Simulation summary

Within hybrid DFT (HSE06), Mg3Cd3S4Se2 [P3m1] (+3% biaxial strain in the (0001) plane) is found to have an a-axis lattice constant of 4.283 Å, a unit-cell edge length c of 19.67 Å, a volumetric mass density of 3.700 g cm⁻³, a mean nearest-neighbour (NN) spacing of 2.549 Å, a minimum distance from Mg to its nearest neighbors of 2.457 Å and a longest Mg bond length in the first coordination shell of 2.595 Å. Within DFT (r2SCAN), Cr$_{4}$CoNiB$_{4}$ [Pmmm, #47] is found to have an a-axis lattice constant of 3.016 Å, a unit cell dimension b of 4.350 Å, a unit-cell edge length c of 6.587 Å, a volumetric mass density of 7.087 g cm⁻³, a mean nearest-neighbour (NN) spacing of 1.966 Å and a minimum distance from Co to its nearest neighbors of 1.991 Å. Within DFT (r2SCAN), Cd2Hg4S3Se3 [Cm] (-1.6% biaxial strain in the (100) plane) is found to have an a-axis lattice constant of 18.98 Å, a unit cell dimension b of 4.215 Å, a unit-cell edge length c of 8.428 Å, a volumetric mass density of 6.871 g cm⁻³, a mean nearest-neighbour (NN) spacing of 2.591 Å and a minimum distance from Cd to its nearest neighbors of 2.548 Å. LaZn$_{2}$In [Cmcm, #63] was studied in DFT (r2SCAN), where its a-axis lattice constant equals 4.772 Å, its unit cell dimension b equals 11.00 Å, its unit-cell edge length c equals 6.779 Å, its volumetric mass density equals 7.178 g cm⁻³, its mean nearest-neighbour (NN) spacing equals 2.785 Å and its d$_{min}$(In–any atom) equals 2.883 Å. Within r²SCAN+D3(BJ), VSSe [Cm, #8] (NM calculation) is found to have an a-axis lattice constant of 12.25 Å, a unit cell dimension b of 3.232 Å, a unit-cell edge length c of 9.616 Å, a volumetric mass density of 4.909 g cm⁻³ and a mean nearest-neighbour (NN) spacing of 2.366 Å. NS [P2$_{1}$/c, #14] was studied in rev-vdW-DF2, where its a-axis lattice constant equals 4.360 Å, its unit cell dimension b equals 3.719 Å, its unit-cell edge length c equals 8.222 Å, its volumetric mass density equals 2.385 g cm⁻³, its mean nearest-neighbour (NN) spacing equals 1.655 Å and its conventional unit-cell parameter β equals 105.8 °. Experiment gives it a = 4.485, b = 3.767, c = 8.452 Å (143 K, on the paper's own axes) and a density of 2.3106 g/cm³ (296 K, density gradient column). Within r²SCAN+D3(BJ), C2N2S [Pbca] is found to have an a-axis lattice constant of 6.563 Å, a unit cell dimension b of 12.25 Å, a unit-cell edge length c of 8.427 Å, a volumetric mass density of 1.649 g cm⁻³, a mean nearest-neighbour (NN) spacing of 1.264 Å and a minimum distance from N to its nearest neighbors of 1.157 Å. Experimentally, it has a = 6.87, b = 12.84, c = 8.56 Å (diffraction, on the paper's own axes). Ti$_{2}$IrAl$_{5}$ [C2/m, #12] was studied in DFT (r2SCAN), where its a-axis lattice constant equals 9.630 Å, its unit cell dimension b equals 5.629 Å, its unit-cell edge length c equals 5.498 Å, its volumetric mass density equals 5.738 g cm⁻³, its mean nearest-neighbour (NN) spacing equals 2.749 Å and its conventional unit-cell parameter β equals 124.8 °. TiPt$_{8}$ [I4/mmm, #139] (uniaxially strained by -0.5% along [001]) was studied in DFT (r2SCAN), where its a-axis lattice constant equals 8.376 Å, its unit-cell edge length c equals 3.896 Å, its volumetric mass density equals 19.54 g cm⁻³, its mean nearest-neighbour (NN) spacing equals 2.733 Å, its minimum distance from Ti to its nearest neighbors equals 2.733 Å and its longest Ti bond length in the first coordination shell equals 2.758 Å. Measurements on unstrained TiPt8 (I4/mmm) find a = 8.312, c = 3.897 Å (diffraction). Sc$_{2}$InS [R$\bar{3}$m, #166] was studied in DFT (r2SCAN), where its a-axis lattice constant equals 3.572 Å, its unit-cell edge length c equals 22.68 Å, its volumetric mass density equals 4.708 g cm⁻³, its mean nearest-neighbour (NN) spacing equals 2.679 Å, its minimum distance from S to its nearest neighbors equals 2.546 Å and its longest S bond length in the first coordination shell equals 2.546 Å. Pt$_{2}$PdFe$_{9}$ [P4/mmm, #123] (uniaxially strained by -1.5% along [001]) was studied in DFT-PBEsol, where its a-axis lattice constant equals 3.701 Å, its unit-cell edge length c equals 10.86 Å, its volumetric mass density equals 11.16 g cm⁻³, its mean nearest-neighbour (NN) spacing equals 2.584 Å, its minimum distance from Fe to its nearest neighbors equals 2.582 Å and its longest Fe bond length in the first coordination shell equals 2.617 Å. CuTeAsSe [R3m, #160] was studied in hybrid DFT (HSE06), where its a-axis lattice constant equals 4.449 Å, its unit-cell edge length c equals 18.10 Å, its volumetric mass density equals 5.541 g cm⁻³ and its mean nearest-neighbour (NN) spacing equals 2.516 Å. Within DFT (r2SCAN), In7P2As3Sb2 [R3m] is found to have an a-axis lattice constant of 4.368 Å, a unit-cell edge length c of 75.11 Å, a volumetric mass density of 5.356 g cm⁻³, a mean nearest-neighbour (NN) spacing of 2.636 Å, a minimum distance from Sb to its nearest neighbors of 2.754 Å and a longest Sb bond length in the first coordination shell of 2.833 Å. ε-Ag$_{3}$Sn [Pmmn, #59] (under biaxial strain of -2% in the (100) plane) was studied in DFT (r2SCAN), where its a-axis lattice constant equals 4.936 Å, its unit cell dimension b equals 5.923 Å, its unit-cell edge length c equals 5.068 Å, its volumetric mass density equals 9.914 g cm⁻³, its mean nearest-neighbour (NN) spacing equals 2.901 Å and its minimum distance from Sn to its nearest neighbors equals 2.911 Å. In the lab, Ag3Sn (Pmmn) shows a = 2.99, c = 4.81 Å (on the paper's own axes). In the lab, unstrained Ag3Sn (Cu3Ti type (oP8), Pmmn) shows a density of 9.93 g/cm³. ordered Ge$_{0.875}$Si$_{0.125}$ [Cm, #8] was studied in DFT (r2SCAN), where its a-axis lattice constant equals 13.22 Å, its unit cell dimension b equals 3.992 Å, its unit-cell edge length c equals 6.901 Å, its volumetric mass density equals 4.966 g cm⁻³, its mean nearest-neighbour (NN) spacing equals 2.427 Å and its conventional unit-cell parameter β equals 100.1 °. CGe$_{13}$Si$_{2}$ [P3m1, #156] (under biaxial strain of +1% in the (0001) plane) was studied in DFT (r2SCAN), where its a-axis lattice constant equals 3.939 Å, its unit-cell edge length c equals 25.57 Å, its volumetric mass density equals 4.894 g cm⁻³, its mean nearest-neighbour (NN) spacing equals 2.366 Å, its minimum distance from C to its nearest neighbors equals 2.012 Å and its longest C bond length in the first coordination shell equals 2.012 Å. In$_{4}$NPBi$_{2}$ [P3m1, #156] (at a pressure of 2 GPa) was studied in DFT-PBEsol, where its a-axis lattice constant equals 3.496 Å, its unit-cell edge length c equals 18.36 Å, its volumetric mass density equals 7.881 g cm⁻³, its mean nearest-neighbour (NN) spacing equals 2.572 Å, its minimum distance from In to its nearest neighbors equals 2.143 Å and its longest In bond length in the first coordination shell equals 3.496 Å. Within DFT (r2SCAN), a 2D form of MoSeTe is found to have an a-axis lattice constant of 3.439 Å, a mean nearest-neighbour (NN) spacing of 2.605 Å and an out-of-plane distance between the outermost atoms of 3.450 Å. Within DFT (r2SCAN), PbSi$_{7}$C$_{3}$Ge$_{5}$ [R3m, #160] (at a pressure of 4 GPa) is found to have an a-axis lattice constant of 3.651 Å, a unit-cell edge length c of 72.34 Å, a volumetric mass density of 4.790 g cm⁻³, a mean nearest-neighbour (NN) spacing of 2.121 Å, a minimum distance from Si to its nearest neighbors of 1.853 Å and a longest Si bond length in the first coordination shell of 2.346 Å. Within DFT (r2SCAN), TiVRh [P2/c, #13] (at a pressure of 20 GPa) is found to have an a-axis lattice constant of 5.922 Å, a unit cell dimension b of 5.957 Å, a unit-cell edge length c of 9.426 Å, a volumetric mass density of 8.506 g cm⁻³, a mean nearest-neighbour (NN) spacing of 2.485 Å and a minimum distance from Ti to its nearest neighbors of 2.490 Å. Li$_{4}$NiBiO$_{6}$ [C2/c, #15] was studied in PBE+U, where its a-axis lattice constant equals 5.284 Å, its unit cell dimension b equals 9.131 Å, its unit-cell edge length c equals 10.08 Å and its conventional unit-cell parameter β equals 101.3 °. Within DFT-PBEsol, LaCoO$_{3}$ [Imma, #74] (at a pressure of 3 GPa) is found to have an a-axis lattice constant of 5.299 Å, a unit cell dimension b of 7.485 Å, a unit-cell edge length c of 5.402 Å, a volumetric mass density of 7.621 g cm⁻³, a mean nearest-neighbour (NN) spacing of 2.000 Å and a minimum distance from La to its nearest neighbors of 2.382 Å. As measured, LaCoO3 (R-3c) at ambient pressure has a density of 7280 kg/m³ (298 K, theoretical density from lattice constants). Within DFT (r2SCAN), Cd$_{3}$SSe$_{2}$ [P3m1, #156] is found to have an a-axis lattice constant of 4.283 Å, a unit-cell edge length c of 20.96 Å, a volumetric mass density of 5.260 g cm⁻³, a mean nearest-neighbour (NN) spacing of 2.601 Å, a minimum distance from Se to its nearest neighbors of 2.640 Å and a longest Se bond length in the first coordination shell of 2.665 Å. Ti3Ru2Cu [P4/mmm] was studied in DFT (r2SCAN), where its a-axis lattice constant equals 3.067 Å, its unit-cell edge length c equals 9.200 Å, its volumetric mass density equals 7.852 g cm⁻³, its mean nearest-neighbour (NN) spacing equals 2.650 Å, its minimum distance from Ti to its nearest neighbors equals 2.643 Å and its longest Ti bond length in the first coordination shell equals 2.665 Å.